cubic gallium phosphide was studied in LDA, where its mean clamped-ion dielectric constant equals 10.68, its static refractive index n(0) averaged over directions equals 3.268 and its ne − no equals 0.000. As measured, it has an electronic permittivity of 9.04 (zincblende) and a refractive index of 3.2 (298 K). Sc₂InN₃ (P-3m1) (ε_biax = +2% in the (10-10) plane) was studied in r2SCAN+D3(BJ), where its mean clamped-ion dielectric constant equals 8.597 and its static refractive index n(0) averaged over directions equals 2.932. greenockite (cadmium sulfide) (ε_biax = -2.4% in the (0001) plane) was studied in GGA-PBEsol (remark: doubtful), where its mean clamped-ion dielectric constant equals 6.539 and its static refractive index n(0) averaged over directions equals 2.557. Experiment gives unstrained CdS (P63mc) a refractive index of 2.5 (visible spectrum). Experiment gives unstrained CdS (hexagonal, P63mc) an electronic permittivity of 5.3 (298 K). ZnO (F-43m) was studied in GGA-PBEsol (remark: doubtful), where its mean clamped-ion dielectric constant equals 6.200. As measured, ZnO (wurtzite, P63mc) has an electronic permittivity of 3.7 (298 K). rock-salt PbTe (Fm-3m) (+2.4% uniaxial strain along [001]) was studied in LDA (remark: doubtful), where its mean clamped-ion dielectric constant equals 32.07 and its static refractive index n(0) averaged over directions equals 5.663. In the lab, unstrained PbTe (Fm-3m) shows an electronic permittivity of 32.8 and a refractive index of 5.73 (long-wavelength limit, n infinity). Within PBE+D3(BJ), Ba₂PCl (R-3m) (uniaxial strain ε = +1.6% along [11-20]) (remark: doubtful) is found to have a mean clamped-ion dielectric constant of 5.674 and a static refractive index n(0) averaged over directions of 2.382. Within GGA-PBEsol, InGa₂AlP₄ (Amm2) (ε_biax = -3% in the (100) plane) (remark: doubtful) is found to have a mean clamped-ion dielectric constant of 10.15 and a static refractive index n(0) averaged over directions of 3.186. wurtzite aluminum antimonide was studied in GGA-PBE (remark: doubtful), where its mean clamped-ion dielectric constant equals 11.65. As measured, AlSb (zincblende, F-43m) has an electronic permittivity of 10.24 (from refractive index). Within GGA-PBEsol, CoAlO₃ (R-3) (remark: doubtful) is found to have a mean clamped-ion dielectric constant of 7.981 and a static refractive index n(0) averaged over directions of 2.825. Within GGA-PBE, layered hexagonal aluminum nitride is found to have a mean clamped-ion dielectric constant of 4.611, a static refractive index n(0) averaged over directions of 2.147 and a ne − no of 0.105. In the lab, AlN (P63mc) shows an electronic permittivity of 4.6 and a refractive index of 2.15 (at 413.3 nm). β-Si3N4 (P63/m) (+2.4% biaxial strain in the (0001) plane) was studied in r²SCAN, where its mean clamped-ion dielectric constant equals 4.078. When unstrained Si3N4 (P63/m) is measured, the electronic permittivity is 4. Ba3S2Se (P-6m2) was studied in LDA, where its mean clamped-ion dielectric constant equals 5.288, its static refractive index n(0) averaged over directions equals 2.300 and its ne − no equals 0.076. Within GGA-PBEsol, Ba2CaTeO6 (Fm-3m) (at 6 GPa) is found to have a mean clamped-ion dielectric constant of 4.033. YInN₂ (P4/nmm) (ε_biax = -0.75% in the (001) plane) was studied in GGA-PBE (remark: doubtful), where its mean clamped-ion dielectric constant equals 10.05. Within AM05, Ga₂AlPAs₂ (P3m1) (remark: doubtful) is found to have a mean clamped-ion dielectric constant of 11.42 and a static refractive index n(0) averaged over directions of 3.379. tungsten disulfide (P6₃/mmc) (under uniaxial strain of +3% in the [11-20] direction, other dimensions fixed) was studied in r²SCAN, where its mean clamped-ion dielectric constant equals 11.32 and its static refractive index n(0) averaged over directions equals 3.365. Experiment gives unstrained WS2 (3R, R3m) an electronic permittivity of 6.8 (along c, from reflectance at 0.83 um, at liquid-nitrogen temperature). Experiment gives unstrained WS2 (layered, uniaxial, P63/mmc) a refractive index of 2.44 (at 1550 nm, along c, spectroscopic ellipsometry). ferroelectric orthorhombic zirconia (ε_biax = +1% in the (100) plane) was studied in PBEsol+D3(BJ), where its mean clamped-ion dielectric constant equals 5.539 and its static refractive index n(0) averaged over directions equals 2.354. In experiments on unstrained ZrO2 (phase not stated), the electronic permittivity is 4.8 (refractive index squared) and the refractive index is 2.13. Ba₂ZrTiO₆ (Fm-3m) (under an applied pressure of 5 GPa) was studied in GGA-PBE, where its mean clamped-ion dielectric constant equals 5.564, its static refractive index n(0) averaged over directions equals 2.359 and its ne − no equals 0.000. α-gallium nitride (+1.5% biaxial strain in (0001), no Poisson relaxation) was studied in PBE+D3(BJ), where its mean clamped-ion dielectric constant equals 6.193 and its static refractive index n(0) averaged over directions equals 2.489. When unstrained GaN (P63mc) is measured, the electronic permittivity is 5.35 and the refractive index is 2.6 (near the band-gap wavelength). Within r²SCAN, rutile hafnium oxide (P4₂/mnm) (under uniaxial strain of +3.6% in the [100] direction, other dimensions fixed) is found to have a mean clamped-ion dielectric constant of 4.351. In experiments on unstrained HfO2 (phase not stated), the electronic permittivity is 4 (from refractive index squared). Within GGA-PBEsol, wurtzite ZnTe (P63mc) (+3% biaxial strain in the (0001) plane, other dimensions held) (remark: doubtful) is found to have a mean clamped-ion dielectric constant of 9.064 and a static refractive index n(0) averaged over directions of 3.011. Experiment gives unstrained ZnTe (F-43m) an electronic permittivity of 7.28. Experiment gives unstrained ZnTe (cubic, point group -43m, F-43m) a refractive index of 3.06 (single crystal, at 589 nm). Within GGA-PBE, thallium arsenic selenide (R3m) (ε_biax = +2% in the (10-10) plane) (remark: doubtful) is found to have a mean clamped-ion dielectric constant of 10.09 and a static refractive index n(0) averaged over directions of 3.177. When unstrained Tl3AsSe3 (R3m) is measured, the refractive index is 3.15 (single crystal, at 3390 nm, light polarisation listed as perpendicular, [100] acoustic wave). zinc-blende germanium carbide (F-43m) was studied in GGA-PBEsol, where its mean clamped-ion dielectric constant equals 7.956, its static refractive index n(0) averaged over directions equals 2.821 and its ne − no equals 0.000. Li₂Pb₂Mg₂O₅ (P-3m1) was studied in GGA-PBE (remark: doubtful), where its mean clamped-ion dielectric constant equals 8.145. Within LDA, Zn₃SeTe₂ (P3m1) (remark: doubtful) is found to have a mean clamped-ion dielectric constant of 9.525. Within r²SCAN, ScB₂N₃ (P3m1) (in the AlB₂N₃ lattice) is found to have a mean clamped-ion dielectric constant of 6.936 and a static refractive index n(0) averaged over directions of 2.634. Within GGA-PBE, Ba2ScTaO6 (P4/mmm) (+1.5% biaxial strain in the (110) plane) (remark: doubtful) is found to have a mean clamped-ion dielectric constant of 5.055 and a static refractive index n(0) averaged over directions of 2.248. PbSi₅N₈ (R-3m) (ε_biax = +4.5% in the (0001) plane) was studied in GGA-PBEsol (remark: doubtful), where its mean clamped-ion dielectric constant equals 6.814. MgZnO₂ (R3m) (ε_biax = +1.5% in the (0001) plane) was studied in LDA, where its mean clamped-ion dielectric constant equals 3.968. carbon dioxide (P4₂/mnm) was studied in LDA (remark: doubtful), where its mean clamped-ion dielectric constant equals 8.433 and its static refractive index n(0) averaged over directions equals 2.904. In experiments on CO2 (cubic), the refractive index is 1.4 (at 589 nm, solid CO2). SrS (Fm-3m) (on the lattice of CaS) was studied in LDA, where its mean clamped-ion dielectric constant equals 5.524, its static refractive index n(0) averaged over directions equals 2.350 and its ne − no equals 0.000. As measured, unstrained SrS (B1, Fm-3m) has a refractive index of 2.107 (at 589 nm). As measured, unstrained SrS (rock-salt, Fm-3m) has an electronic permittivity of 4.4. Within GGA-PBE, stishovite (silica) is found to have a mean clamped-ion dielectric constant of 3.408. Experiment gives SiO2 (amorphous) an electronic permittivity of 2.25.